First-principles data

formula; space group; theory; mean atomic volume [Å3/atom]; measured
CsRb2AlF6; No. 166; r2SCAN; 19.9; -
La3NiGa3; C2/m; r2SCAN; 24.7; -
YPtGa4; No. 63; r2SCAN; 18.1; -
C4H7N3O6; No. 14; r²SCAN+rVV10; 9.5; volume = 10.06 Å³/atom (100 K, diffraction)
Rb2ZrTe3O12; No. 166; r2SCAN; 15.2; -
RbGeCl5; No. 44; r²SCAN+rVV10; 33.3; -
TaPt6Cu; No. 123; r2SCAN; 15.0; -
NbZnGa; No. 38; r2SCAN; 15.0; -
Tl4OBrCl; No. 11; r²SCAN+rVV10; 29.3; -
Pb3PuO6; No. 148; r²SCAN+U; 17.2; -
La2IrSn; No. 63; r2SCAN; 28.9; -
C8H16F4O2Te; No. 2; r²SCAN+rVV10; 8.8; -
CsBeCrS3; No. 63; r2SCAN; 21.9; -
Co5Ir; C2/m; r2SCAN; 11.6; -
La4PTe3; No. 166; r²SCAN+rVV10; 32.1; -
Ca2Pt3Ga4Ge; P-4m2; r2SCAN; 19.0; -